crystal & space group & system & lab value & theory & remark & result \\
\hline
CuGaSe2 & No. 115 & temperature: 300 & - & Boltzmann equation in PET-MAD, on a structure that the potential relaxed and DFT didn't & - & mean lattice thermal conductivity at 300 K by the Boltzmann equation in a learned potential 7.26 W/(m K); lattice thermal conductivity in its best direction at 300 K by the Boltzmann equation in a learned potential 7.61 W/(m K); lattice thermal conductivity in its worst direction at 300 K by the Boltzmann equation in a learned potential 6.56 W/(m K); ratio of the best direction's lattice thermal conductivity to the worst's at 300 K by the Boltzmann equation in a learned potential 1.16; mean lattice thermal conductivity with one isotope of each element at 300 K by the Boltzmann equation in a learned potential 7.34 W/(m K); mean width of the phonons, as a share of their frequency, at 300 K by the Boltzmann equation in a learned potential 2.38 % \\
In15AlO24 & Ccce & temperature: 300 & - & Boltzmann equation in PET-MAD, on a structure that the potential relaxed and DFT didn't & - & mean lattice thermal conductivity at 300 K by the Boltzmann equation in a learned potential 4.76 W/(m K); lattice thermal conductivity in its best direction at 300 K by the Boltzmann equation in a learned potential 5.01 W/(m K); lattice thermal conductivity in its worst direction at 300 K by the Boltzmann equation in a learned potential 4.45 W/(m K); ratio of the best direction's lattice thermal conductivity to the worst's at 300 K by the Boltzmann equation in a learned potential 1.13; mean lattice thermal conductivity with one isotope of each element at 300 K by the Boltzmann equation in a learned potential 4.76 W/(m K); mean width of the phonons, as a share of their frequency, at 300 K by the Boltzmann equation in a learned potential 2.46 % \\
Mg2GaAsN4 & I-4 & temperature: 300 & - & Boltzmann equation in PET-MAD, on a structure that the potential relaxed and DFT didn't & - & mean lattice thermal conductivity at 300 K by the Boltzmann equation in a learned potential 54.81 W/(m K); lattice thermal conductivity in its best direction at 300 K by the Boltzmann equation in a learned potential 58.38 W/(m K); lattice thermal conductivity in its worst direction at 300 K by the Boltzmann equation in a learned potential 53.03 W/(m K); ratio of the best direction's lattice thermal conductivity to the worst's at 300 K by the Boltzmann equation in a learned potential 1.10; mean lattice thermal conductivity with one isotope of each element at 300 K by the Boltzmann equation in a learned potential 57.13 W/(m K); mean width of the phonons, as a share of their frequency, at 300 K by the Boltzmann equation in a learned potential 0.42 % \\
Al2Fe2OsSi3 & No. 2 & temperature: 300 & - & Boltzmann equation in PET-MAD, on a structure that the potential relaxed and DFT didn't & - & mean lattice thermal conductivity at 300 K by the Boltzmann equation in a learned potential 7.72 W/(m K); lattice thermal conductivity in its best direction at 300 K by the Boltzmann equation in a learned potential 8.41 W/(m K); lattice thermal conductivity in its worst direction at 300 K by the Boltzmann equation in a learned potential 6.93 W/(m K); ratio of the best direction's lattice thermal conductivity to the worst's at 300 K by the Boltzmann equation in a learned potential 1.21; mean lattice thermal conductivity with one isotope of each element at 300 K by the Boltzmann equation in a learned potential 7.76 W/(m K); mean width of the phonons, as a share of their frequency, at 300 K by the Boltzmann equation in a learned potential 1.10 % \\
CuPt2BS4 & P2221 & temperature: 300 & - & Boltzmann equation in PET-MAD, on a structure that the potential relaxed and DFT didn't & - & mean lattice thermal conductivity at 300 K by the Boltzmann equation in a learned potential 15.26 W/(m K); lattice thermal conductivity in its best direction at 300 K by the Boltzmann equation in a learned potential 18.16 W/(m K); lattice thermal conductivity in its worst direction at 300 K by the Boltzmann equation in a learned potential 9.95 W/(m K); ratio of the best direction's lattice thermal conductivity to the worst's at 300 K by the Boltzmann equation in a learned potential 1.83; mean lattice thermal conductivity with one isotope of each element at 300 K by the Boltzmann equation in a learned potential 15.48 W/(m K); mean width of the phonons, as a share of their frequency, at 300 K by the Boltzmann equation in a learned potential 0.97 % \\
MnCO3 & R-3c & temperature: 300 & thermal conductivity 3.85 W/(m K) (polycrystal, 97% dense, 304 K, measured on a machined disk) & Boltzmann equation in PET-OMat, on a structure that the potential relaxed and DFT didn't & - & mean lattice thermal conductivity at 300 K by the Boltzmann equation in a learned potential 5.84 W/(m K); lattice thermal conductivity in its best direction at 300 K by the Boltzmann equation in a learned potential 6.09 W/(m K); lattice thermal conductivity in its worst direction at 300 K by the Boltzmann equation in a learned potential 5.72 W/(m K); ratio of the best direction's lattice thermal conductivity to the worst's at 300 K by the Boltzmann equation in a learned potential 1.07; mean lattice thermal conductivity with one isotope of each element at 300 K by the Boltzmann equation in a learned potential 5.89 W/(m K); mean width of the phonons, as a share of their frequency, at 300 K by the Boltzmann equation in a learned potential 1.90 % \\
Cd2MgSb6 & No. 98 & temperature: 300 & - & Boltzmann equation in PET-MAD, on a structure that the potential relaxed and DFT didn't & - & mean lattice thermal conductivity at 300 K by the Boltzmann equation in a learned potential 1.30 W/(m K); lattice thermal conductivity in its best direction at 300 K by the Boltzmann equation in a learned potential 1.67 W/(m K); lattice thermal conductivity in its worst direction at 300 K by the Boltzmann equation in a learned potential 1.11 W/(m K); ratio of the best direction's lattice thermal conductivity to the worst's at 300 K by the Boltzmann equation in a learned potential 1.50; mean lattice thermal conductivity with one isotope of each element at 300 K by the Boltzmann equation in a learned potential 1.31 W/(m K); mean width of the phonons, as a share of their frequency, at 300 K by the Boltzmann equation in a learned potential 2.49 % \\
cubic Gd2Ge2O7 & - & temperature: 300 & - & Boltzmann equation in PET-OMat, on a structure that the potential relaxed and DFT didn't & without scattering by spins & mean lattice thermal conductivity at 300 K by the Boltzmann equation in a learned potential 4.22 W/(m K); lattice thermal conductivity in its best direction at 300 K by the Boltzmann equation in a learned potential 4.22 W/(m K); lattice thermal conductivity in its worst direction at 300 K by the Boltzmann equation in a learned potential 4.22 W/(m K); ratio of the best direction's lattice thermal conductivity to the worst's at 300 K by the Boltzmann equation in a learned potential 1.00; mean lattice thermal conductivity with one isotope of each element at 300 K by the Boltzmann equation in a learned potential 4.27 W/(m K); lattice thermal conductivity along a at 300 K by the Boltzmann equation in a learned potential 4.22 W/(m K) \\
Ni17O24Se2Zn & No. 166 & temperature: 300 & - & Boltzmann equation in PET-OMat, on a structure that the potential relaxed and DFT didn't & - & mean lattice thermal conductivity at 300 K by the Boltzmann equation in a learned potential 5.86 W/(m K); lattice thermal conductivity in its best direction at 300 K by the Boltzmann equation in a learned potential 6.98 W/(m K); lattice thermal conductivity in its worst direction at 300 K by the Boltzmann equation in a learned potential 3.61 W/(m K); ratio of the best direction's lattice thermal conductivity to the worst's at 300 K by the Boltzmann equation in a learned potential 1.94; mean lattice thermal conductivity with one isotope of each element at 300 K by the Boltzmann equation in a learned potential 5.98 W/(m K); mean width of the phonons, as a share of their frequency, at 300 K by the Boltzmann equation in a learned potential 2.12 % \\
MgO6V2 & No. 12 & temperature: 300 & - & Boltzmann equation in PET-MAD, on a structure that the potential relaxed and DFT didn't & - & mean lattice thermal conductivity at 300 K by the Boltzmann equation in a learned potential 4.57 W/(m K); lattice thermal conductivity in its best direction at 300 K by the Boltzmann equation in a learned potential 6.23 W/(m K); lattice thermal conductivity in its worst direction at 300 K by the Boltzmann equation in a learned potential 3.19 W/(m K); ratio of the best direction's lattice thermal conductivity to the worst's at 300 K by the Boltzmann equation in a learned potential 1.95; mean lattice thermal conductivity with one isotope of each element at 300 K by the Boltzmann equation in a learned potential 4.58 W/(m K); mean width of the phonons, as a share of their frequency, at 300 K by the Boltzmann equation in a learned potential 3.82 % \\
CuKTe4 & No. 19 & temperature: 300 & - & Boltzmann equation in PET-MAD, on a structure that the potential relaxed and DFT didn't & - & mean lattice thermal conductivity at 300 K by the Boltzmann equation in a learned potential 0.36 W/(m K); lattice thermal conductivity in its best direction at 300 K by the Boltzmann equation in a learned potential 0.60 W/(m K); lattice thermal conductivity in its worst direction at 300 K by the Boltzmann equation in a learned potential 0.22 W/(m K); ratio of the best direction's lattice thermal conductivity to the worst's at 300 K by the Boltzmann equation in a learned potential 2.78; mean lattice thermal conductivity with one isotope of each element at 300 K by the Boltzmann equation in a learned potential 0.36 W/(m K); mean width of the phonons, as a share of their frequency, at 300 K by the Boltzmann equation in a learned potential 5.47 % \\
Cu2GeO4 & I41/amd & temperature: 300 & - & Boltzmann equation in PET-MAD, on a structure that the potential relaxed and DFT didn't & - & mean lattice thermal conductivity at 300 K by the Boltzmann equation in a learned potential 13.74 W/(m K); lattice thermal conductivity in its best direction at 300 K by the Boltzmann equation in a learned potential 18.42 W/(m K); lattice thermal conductivity in its worst direction at 300 K by the Boltzmann equation in a learned potential 4.38 W/(m K); ratio of the best direction's lattice thermal conductivity to the worst's at 300 K by the Boltzmann equation in a learned potential 4.20; mean lattice thermal conductivity with one isotope of each element at 300 K by the Boltzmann equation in a learned potential 13.95 W/(m K); mean width of the phonons, as a share of their frequency, at 300 K by the Boltzmann equation in a learned potential 1.32 % \\
Ba3Ge3La2O12 & No. 230 & temperature: 300 & - & Boltzmann equation in PET-MAD, on a structure that the potential relaxed and DFT didn't & - & mean lattice thermal conductivity at 300 K by the Boltzmann equation in a learned potential 2.16 W/(m K); lattice thermal conductivity in its best direction at 300 K by the Boltzmann equation in a learned potential 2.16 W/(m K); lattice thermal conductivity in its worst direction at 300 K by the Boltzmann equation in a learned potential 2.16 W/(m K); ratio of the best direction's lattice thermal conductivity to the worst's at 300 K by the Boltzmann equation in a learned potential 1.00; mean lattice thermal conductivity with one isotope of each element at 300 K by the Boltzmann equation in a learned potential 2.16 W/(m K); mean width of the phonons, as a share of their frequency, at 300 K by the Boltzmann equation in a learned potential 2.27 % \\
IPTe2Zn4 & No. 121 & temperature: 300 & - & Boltzmann equation in PET-MAD, on a structure that the potential relaxed and DFT didn't & - & mean lattice thermal conductivity at 300 K by the Boltzmann equation in a learned potential 2.97 W/(m K); lattice thermal conductivity in its best direction at 300 K by the Boltzmann equation in a learned potential 3.22 W/(m K); lattice thermal conductivity in its worst direction at 300 K by the Boltzmann equation in a learned potential 2.84 W/(m K); ratio of the best direction's lattice thermal conductivity to the worst's at 300 K by the Boltzmann equation in a learned potential 1.13; mean lattice thermal conductivity with one isotope of each element at 300 K by the Boltzmann equation in a learned potential 3.01 W/(m K); mean width of the phonons, as a share of their frequency, at 300 K by the Boltzmann equation in a learned potential 2.27 % \\
HfO4Sn & No. 65 & temperature: 300 & - & Boltzmann equation in PET-MAD, on a structure that the potential relaxed and DFT didn't & - & mean lattice thermal conductivity at 300 K by the Boltzmann equation in a learned potential 31.83 W/(m K); lattice thermal conductivity in its best direction at 300 K by the Boltzmann equation in a learned potential 44.31 W/(m K); lattice thermal conductivity in its worst direction at 300 K by the Boltzmann equation in a learned potential 24.61 W/(m K); ratio of the best direction's lattice thermal conductivity to the worst's at 300 K by the Boltzmann equation in a learned potential 1.80; mean lattice thermal conductivity with one isotope of each element at 300 K by the Boltzmann equation in a learned potential 32.46 W/(m K); mean width of the phonons, as a share of their frequency, at 300 K by the Boltzmann equation in a learned potential 1.04 % \\
Ga2GePtS4 & No. 1 & temperature: 300 & - & Boltzmann equation in PET-MAD, on a structure that the potential relaxed and DFT didn't & - & mean lattice thermal conductivity at 300 K by the Boltzmann equation in a learned potential 10.84 W/(m K); lattice thermal conductivity in its best direction at 300 K by the Boltzmann equation in a learned potential 12.72 W/(m K); lattice thermal conductivity in its worst direction at 300 K by the Boltzmann equation in a learned potential 9.08 W/(m K); ratio of the best direction's lattice thermal conductivity to the worst's at 300 K by the Boltzmann equation in a learned potential 1.40; mean lattice thermal conductivity with one isotope of each element at 300 K by the Boltzmann equation in a learned potential 10.98 W/(m K); mean width of the phonons, as a share of their frequency, at 300 K by the Boltzmann equation in a learned potential 0.80 % \\
Rb2Si2O5 & P-43m & temperature: 300 & - & Boltzmann equation in PET-MAD, on a structure that the potential relaxed and DFT didn't & - & mean lattice thermal conductivity at 300 K by the Boltzmann equation in a learned potential 1.41 W/(m K); lattice thermal conductivity in its best direction at 300 K by the Boltzmann equation in a learned potential 1.41 W/(m K); lattice thermal conductivity in its worst direction at 300 K by the Boltzmann equation in a learned potential 1.41 W/(m K); ratio of the best direction's lattice thermal conductivity to the worst's at 300 K by the Boltzmann equation in a learned potential 1.00; mean lattice thermal conductivity with one isotope of each element at 300 K by the Boltzmann equation in a learned potential 1.43 W/(m K); mean width of the phonons, as a share of their frequency, at 300 K by the Boltzmann equation in a learned potential 2.74 % \\
LiO2Ta & No. 194 & temperature: 300 & - & Boltzmann equation in PET-MAD, on a structure that the potential relaxed and DFT didn't & - & mean lattice thermal conductivity at 300 K by the Boltzmann equation in a learned potential 22.51 W/(m K); lattice thermal conductivity in its best direction at 300 K by the Boltzmann equation in a learned potential 30.04 W/(m K); lattice thermal conductivity in its worst direction at 300 K by the Boltzmann equation in a learned potential 7.45 W/(m K); ratio of the best direction's lattice thermal conductivity to the worst's at 300 K by the Boltzmann equation in a learned potential 4.03; mean lattice thermal conductivity with one isotope of each element at 300 K by the Boltzmann equation in a learned potential 22.59 W/(m K); mean width of the phonons, as a share of their frequency, at 300 K by the Boltzmann equation in a learned potential 1.92 % \\
Co6Hf6MgNiSb8Ti & No. 160 & temperature: 300 & - & Boltzmann equation in PET-MAD, on a structure that the potential relaxed and DFT didn't & - & mean lattice thermal conductivity at 300 K by the Boltzmann equation in a learned potential 4.84 W/(m K); lattice thermal conductivity in its best direction at 300 K by the Boltzmann equation in a learned potential 6.35 W/(m K); lattice thermal conductivity in its worst direction at 300 K by the Boltzmann equation in a learned potential 1.83 W/(m K); ratio of the best direction's lattice thermal conductivity to the worst's at 300 K by the Boltzmann equation in a learned potential 3.46; mean lattice thermal conductivity with one isotope of each element at 300 K by the Boltzmann equation in a learned potential 4.88 W/(m K); mean width of the phonons, as a share of their frequency, at 300 K by the Boltzmann equation in a learned potential 0.79 % \\
CuRhO2 & P63/mmc & temperature: 300, grain: 50 & - & Boltzmann equation in PET-MAD, on a structure that the potential relaxed and DFT didn't & - & mean lattice thermal conductivity at 300 K by the Boltzmann equation in a learned potential 57.50 W/(m K); lattice thermal conductivity in its best direction at 300 K by the Boltzmann equation in a learned potential 59.23 W/(m K); lattice thermal conductivity in its worst direction at 300 K by the Boltzmann equation in a learned potential 54.04 W/(m K); ratio of the best direction's lattice thermal conductivity to the worst's at 300 K by the Boltzmann equation in a learned potential 1.10; mean lattice thermal conductivity with one isotope of each element at 300 K by the Boltzmann equation in a learned potential 58.98 W/(m K); mean width of the phonons, as a share of their frequency, at 300 K by the Boltzmann equation in a learned potential 1.37 % \\
BiO4P & No. 14 & temperature: 300 & - & Boltzmann equation in PET-MAD, on a structure that the potential relaxed and DFT didn't & - & mean lattice thermal conductivity at 300 K by the Boltzmann equation in a learned potential 1.35 W/(m K); lattice thermal conductivity in its best direction at 300 K by the Boltzmann equation in a learned potential 1.54 W/(m K); lattice thermal conductivity in its worst direction at 300 K by the Boltzmann equation in a learned potential 1.21 W/(m K); ratio of the best direction's lattice thermal conductivity to the worst's at 300 K by the Boltzmann equation in a learned potential 1.27; mean lattice thermal conductivity with one isotope of each element at 300 K by the Boltzmann equation in a learned potential 1.35 W/(m K); mean width of the phonons, as a share of their frequency, at 300 K by the Boltzmann equation in a learned potential 4.81 % \\
BaCa2O6W & No. 146 & temperature: 300 & - & Boltzmann equation in PET-MAD, on a structure that the potential relaxed and DFT didn't & - & mean lattice thermal conductivity at 300 K by the Boltzmann equation in a learned potential 2.92 W/(m K); lattice thermal conductivity in its best direction at 300 K by the Boltzmann equation in a learned potential 3.10 W/(m K); lattice thermal conductivity in its worst direction at 300 K by the Boltzmann equation in a learned potential 2.56 W/(m K); ratio of the best direction's lattice thermal conductivity to the worst's at 300 K by the Boltzmann equation in a learned potential 1.21; mean lattice thermal conductivity with one isotope of each element at 300 K by the Boltzmann equation in a learned potential 2.93 W/(m K); mean width of the phonons, as a share of their frequency, at 300 K by the Boltzmann equation in a learned potential 3.16 % \\
Br2GeLa2 & No. 166 & temperature: 300 & - & Boltzmann equation in PET-MAD, on a structure that the potential relaxed and DFT didn't & - & mean lattice thermal conductivity at 300 K by the Boltzmann equation in a learned potential 2.57 W/(m K); lattice thermal conductivity in its best direction at 300 K by the Boltzmann equation in a learned potential 3.72 W/(m K); lattice thermal conductivity in its worst direction at 300 K by the Boltzmann equation in a learned potential 0.27 W/(m K); ratio of the best direction's lattice thermal conductivity to the worst's at 300 K by the Boltzmann equation in a learned potential 13.87; mean lattice thermal conductivity with one isotope of each element at 300 K by the Boltzmann equation in a learned potential 2.59 W/(m K); mean width of the phonons, as a share of their frequency, at 300 K by the Boltzmann equation in a learned potential 1.40 % \\
As2Be2Ca & No. 164 & temperature: 300, grain: 50 & - & Boltzmann equation in PET-MAD, on a structure that the potential relaxed and DFT didn't & - & mean lattice thermal conductivity at 300 K by the Boltzmann equation in a learned potential 24.17 W/(m K); lattice thermal conductivity in its best direction at 300 K by the Boltzmann equation in a learned potential 28.71 W/(m K); lattice thermal conductivity in its worst direction at 300 K by the Boltzmann equation in a learned potential 15.10 W/(m K); ratio of the best direction's lattice thermal conductivity to the worst's at 300 K by the Boltzmann equation in a learned potential 1.90; mean lattice thermal conductivity with one isotope of each element at 300 K by the Boltzmann equation in a learned potential 24.49 W/(m K); mean width of the phonons, as a share of their frequency, at 300 K by the Boltzmann equation in a learned potential 0.65 % \\
Ba2MgWO6 & Fm-3m & temperature: 300 & - & Boltzmann equation in PET-MAD, on a structure that the potential relaxed and DFT didn't & - & mean lattice thermal conductivity at 300 K by the Boltzmann equation in a learned potential 8.37 W/(m K); lattice thermal conductivity in its best direction at 300 K by the Boltzmann equation in a learned potential 8.37 W/(m K); lattice thermal conductivity in its worst direction at 300 K by the Boltzmann equation in a learned potential 8.37 W/(m K); ratio of the best direction's lattice thermal conductivity to the worst's at 300 K by the Boltzmann equation in a learned potential 1.00; mean lattice thermal conductivity with one isotope of each element at 300 K by the Boltzmann equation in a learned potential 8.48 W/(m K); mean width of the phonons, as a share of their frequency, at 300 K by the Boltzmann equation in a learned potential 1.40 % \\
Cd2HgS4Zn & No. 111 & temperature: 300 & - & Boltzmann equation in PET-MAD, on a structure that the potential relaxed and DFT didn't & - & mean lattice thermal conductivity at 300 K by the Boltzmann equation in a learned potential 1.74 W/(m K); lattice thermal conductivity in its best direction at 300 K by the Boltzmann equation in a learned potential 1.81 W/(m K); lattice thermal conductivity in its worst direction at 300 K by the Boltzmann equation in a learned potential 1.71 W/(m K); ratio of the best direction's lattice thermal conductivity to the worst's at 300 K by the Boltzmann equation in a learned potential 1.06; mean lattice thermal conductivity with one isotope of each element at 300 K by the Boltzmann equation in a learned potential 1.77 W/(m K); mean width of the phonons, as a share of their frequency, at 300 K by the Boltzmann equation in a learned potential 2.67 % \\
Nd2PdPtO5 & P2/m & temperature: 300 & - & Boltzmann equation in PET-OMat, on a structure that the potential relaxed and DFT didn't & - & mean lattice thermal conductivity at 300 K by the Boltzmann equation in a learned potential 5.70 W/(m K); lattice thermal conductivity in its best direction at 300 K by the Boltzmann equation in a learned potential 6.83 W/(m K); lattice thermal conductivity in its worst direction at 300 K by the Boltzmann equation in a learned potential 4.89 W/(m K); ratio of the best direction's lattice thermal conductivity to the worst's at 300 K by the Boltzmann equation in a learned potential 1.40; mean lattice thermal conductivity with one isotope of each element at 300 K by the Boltzmann equation in a learned potential 5.78 W/(m K); mean width of the phonons, as a share of their frequency, at 300 K by the Boltzmann equation in a learned potential 1.38 % \\
O4Tl2Zn3 & No. 15 & temperature: 300 & - & Boltzmann equation in PET-MAD, on a structure that the potential relaxed and DFT didn't & - & mean lattice thermal conductivity at 300 K by the Boltzmann equation in a learned potential 0.78 W/(m K); lattice thermal conductivity in its best direction at 300 K by the Boltzmann equation in a learned potential 1.05 W/(m K); lattice thermal conductivity in its worst direction at 300 K by the Boltzmann equation in a learned potential 0.61 W/(m K); ratio of the best direction's lattice thermal conductivity to the worst's at 300 K by the Boltzmann equation in a learned potential 1.73; mean lattice thermal conductivity with one isotope of each element at 300 K by the Boltzmann equation in a learned potential 0.78 W/(m K); mean width of the phonons, as a share of their frequency, at 300 K by the Boltzmann equation in a learned potential 7.80 % \\
O9V4 & No. 7 & temperature: 300 & - & Boltzmann equation in PET-OMat, on a structure that the potential relaxed and DFT didn't & - & mean lattice thermal conductivity at 300 K by the Boltzmann equation in a learned potential 1.32 W/(m K); mean lattice thermal conductivity with one isotope of each element at 300 K by the Boltzmann equation in a learned potential 1.32 W/(m K); mean width of the phonons, as a share of their frequency, at 300 K by the Boltzmann equation in a learned potential 2.87 %; share of the lattice thermal conductivity that is tunnelling between modes at 300 K by the Boltzmann equation in a learned potential 27.72 %; share of the heat-carrying phonons' scattering that is by four-phonon collisions at 300 K by the Boltzmann equation in a learned potential 22.3 %; free path beyond which half of the heat is carried at 300 K by the Boltzmann equation in a learned potential 7.9 nm \\
BeNb2O4 & P63/mmc & temperature: 300 & - & Boltzmann equation in PET-MAD, on a structure that the potential relaxed and DFT didn't & - & mean lattice thermal conductivity at 300 K by the Boltzmann equation in a learned potential 18.60 W/(m K); lattice thermal conductivity in its best direction at 300 K by the Boltzmann equation in a learned potential 21.06 W/(m K); lattice thermal conductivity in its worst direction at 300 K by the Boltzmann equation in a learned potential 13.68 W/(m K); ratio of the best direction's lattice thermal conductivity to the worst's at 300 K by the Boltzmann equation in a learned potential 1.54; mean lattice thermal conductivity with one isotope of each element at 300 K by the Boltzmann equation in a learned potential 18.90 W/(m K); mean width of the phonons, as a share of their frequency, at 300 K by the Boltzmann equation in a learned potential 1.74 % \\
CdHfN2 & R-3m & temperature: 300 & - & Boltzmann equation in PET-MAD, on a structure that the potential relaxed and DFT didn't & - & mean lattice thermal conductivity at 300 K by the Boltzmann equation in a learned potential 9.63 W/(m K); lattice thermal conductivity in its best direction at 300 K by the Boltzmann equation in a learned potential 11.48 W/(m K); lattice thermal conductivity in its worst direction at 300 K by the Boltzmann equation in a learned potential 5.94 W/(m K); ratio of the best direction's lattice thermal conductivity to the worst's at 300 K by the Boltzmann equation in a learned potential 1.93; mean lattice thermal conductivity with one isotope of each element at 300 K by the Boltzmann equation in a learned potential 9.81 W/(m K); mean width of the phonons, as a share of their frequency, at 300 K by the Boltzmann equation in a learned potential 3.02 % \\
YLF (F4LiY) & - & temperature: 300 & thermal conductivity 6.3 W/(m K) (tetragonal, single crystal, 300 K, undoped) & Boltzmann equation in PET-MAD, on a structure that the potential relaxed and DFT didn't & - & mean lattice thermal conductivity at 300 K by the Boltzmann equation in a learned potential 5.69 W/(m K); lattice thermal conductivity in its best direction at 300 K by the Boltzmann equation in a learned potential 6.53 W/(m K); lattice thermal conductivity in its worst direction at 300 K by the Boltzmann equation in a learned potential 5.27 W/(m K); ratio of the best direction's lattice thermal conductivity to the worst's at 300 K by the Boltzmann equation in a learned potential 1.24; mean lattice thermal conductivity with one isotope of each element at 300 K by the Boltzmann equation in a learned potential 5.71 W/(m K); mean width of the phonons, as a share of their frequency, at 300 K by the Boltzmann equation in a learned potential 2.10 % \\